## Ga3AlIn2N6 [P31m], +1.5% uniaxial strain along [1-100]
PW91 results
electron band mass: 0.14 m₀

## L11 PtCu [R3̄m], +2% biaxial strain parallel to (0001), zero out-of-plane strain
LDA results
remark: doubtful
E_strain: 19.27 meV/atom

## IrPt₃Ni₄Si₈ [Pm]
SevenNet-0 (machine-learned potential) results
arithmetic mean of the Voigt and Reuss shear moduli: 34.72 GPa
modulus of elasticity (Hill average): 96.31 GPa
polycrystalline Poisson's ratio ν (Hill average): 0.387
longitudinal wave velocity of the polycrystalline aggregate: 4.509 km s⁻¹
isotropic aggregate VS: 1.935 km s⁻¹
elastic Debye temperature θD: 271.1 K

## Mg2SnTiO6 [Pmm2]
r2SCAN results
electron band mass: 0.49 m₀

## RuNi2Co3 [P3m1]
MACE-MPA-0 (machine-learned potential) results
lowest optical-branch frequency at the BZ center (negative for an imaginary mode): 71.36 cm^-1

## Ti3AlN [Pm-3m], -0.75% biaxial strain in the (001) plane
PBEsol results
atomic volume: 13.6 Å3/atom

## In₂GaAl₃N₆ [Cm], (001)-plane biaxial strain: -1.5%
PBEsol results
electron band mass: 0.20 m₀

## Ti₃V₂Si₃ [P6₃/mcm], (101̄0)-plane biaxial strain: +1.5%
CHGNet 0.3.0 (machine-learned potential) results
E_strain: 3.890 meV/atom
average in-plane normal stress (+ tensile, − compressive): 2.861 GPa

## BaCaNb2O6 [P4/mmm]
r2SCAN results
average DOS within approximately ±0.2 eV of the Fermi level: 0.236 states/eV per atom

## LiCl [P63mc]
PBE+D3 results
remark: without LO-TO splitting
ω_max(Γ): 385 cm^-1
experiment: LiCl (Fm-3m): highest zone-centre phonon = 201 cm⁻¹ (film, far-infrared transmission)

## barium orthostannate (Ba₂SnO₄) [Pnma]
PBEsol results
electron band mass: 0.39 m₀

## Mn2CuAgIn8 [P422]
MACE-MPA-0 (machine-learned potential) results
atomic volume: 21.5 Å3/atom

## AlNbAs₂Cl₂ [P2/m], at the lattice parameters of AlNbAs₂Br₂
r2SCAN+D3(BJ) results
average DOS within approximately ±0.2 eV of the Fermi level: 0.437 states/eV per atom

## GeBi₂SeTe₃ [R3m]
rVV10 results
remark: doubtful
average DOS within approximately ±0.2 eV of the Fermi level: 0.192 states/eV per atom

## Sr₂AgO₄ [I4/mmm]
PBE results
remark: doubtful
average DOS within approximately ±0.2 eV of the Fermi level: 0.167 states/eV per atom

## ordered Ge₀.₃₇₅Si₀.₆₂₅ [Cm], at a pressure of 8 GPa
SevenNet-l3i5 (machine-learned potential) results
atomic volume: 19.9 Å3/atom

## PtFe [Pm-3m]
PBE results
remark: not the ground state
average DOS within approximately ±0.2 eV of the Fermi level: 1.362 states/eV per atom
average band velocity magnitude at EF: 3.176 10⁵ m/s
spin polarization near the Fermi level: -80.02 %
largest on-site spin moment: 3.041 μB
experiment: PtFe (CuAuI type, P4/mmm): ordered moment = 2.8 μB (for Fe, 300 K, atomically ordered)

## AgYF2I2 [R3m]
SevenNet-l3i5+D3(BJ) (machine-learned potential) results
formation energy per atom: -2.11 eV atom⁻¹

## B₂NP [P3m1]
PBEsol results
elastic tensor component C44: 167.6 GPa

## scheelite-type yttrium orthovanadate [I4₁/a]
B3LYP results
computed energy band gap: 4.55 eV
experiment: YVO4 (I41/amd): band gap = 3.5 eV

## InGaSTe [Fmmm]
r2SCAN results
formation energy per atom: -0.32 eV atom⁻¹

## InGaPAs [P3m1], +1.5% uniaxial strain along [0001]
PET-OMAD-S (machine-learned potential) results
atomic volume: 24.3 Å3/atom

## Hf₃InN₄ [Pm3̄m]
r2SCAN results
polycrystalline Poisson's ratio ν (Hill average): 0.280
longitudinal wave velocity of the polycrystalline aggregate: 5.731 km s⁻¹
isotropic aggregate VS: 3.166 km s⁻¹
elastic Debye temperature θD: 458.7 K

## Ge7Si [C2/m], +1% biaxial strain in the (001) plane, other dimensions held
PBEsol results
avg. NN distance rNN: 2.442 Å
minimum first-shell coordination distance d_min of Ge: 2.423 Å
distance from germanium to the furthest atom in its first coordination sphere: 2.487 Å